AgAuO₄TlY [P3m1, trigonal] (periodic 1/1 multilayer) was studied in PBEsol, where its E_f equals -1.37 eV/atom.
Within PET-MAD-S 1.6 (machine-learned potential), CGeNbSn [P3m1, trigonal] (remark: doubtful: it relaxed to a cell whose proportions differ from the given one's by over 8%) is found to have an E_f of 0.60 eV/atom.
BrCl₂CsSn perovskite [P4/mmm, tetragonal] was studied in PBEsol, where its density equals 3.795 g/cm³, its mean nearest-neighbour distance equals 3.012 Å, its a-axis lattice constant equals 5.509 Å, its lattice constant c equals 5.802 Å and its average nearest-neighbor distance around Cl (CN = 2) equals 2.755 Å.
Within MACE-MPA-0 (machine-learned potential), NbReW [Cmmm, orthorhombic] (periodic 1/1 multilayer) is found to have a polycrystalline shear modulus in the Voigt-Reuss-Hill approximation of 131.9 GPa, a VRH-averaged elastic modulus E of 352.2 GPa, a VRH Poisson's ratio of 0.334, a speed of sound (longitudinal, polycrystalline) of 5.812 km/s, an aggregate shear-wave velocity V_S of 2.898 km/s and a Debye temperature Θ_D from the average sound velocity of 381.7 K.
Experimentally, Ge2N2O (Cmc21) has a volume of 13.68 Å³/atom (diffraction). Ge₂N₂O [Cmc2₁, orthorhombic] was studied in LDA, where its atomic volume equals 13.6 A^3/atom.
Within PBEsol, AsB₂Sb [R3m, rhombohedral] is found to have an atomic volume of 15.8 A^3/atom.
In experiments on ZrN (Fm-3m), the volume is 11.99 Å³/atom (diffraction). Within PET-OMAD-S (machine-learned potential), ZrN [P63/mmc] is found to have an atomic volume of 11.7 A^3/atom.
Within PET-MAD-S 1.6 (machine-learned potential), wurtzite GaSb [P63mc] is found to have an atomic volume of 28.9 A^3/atom.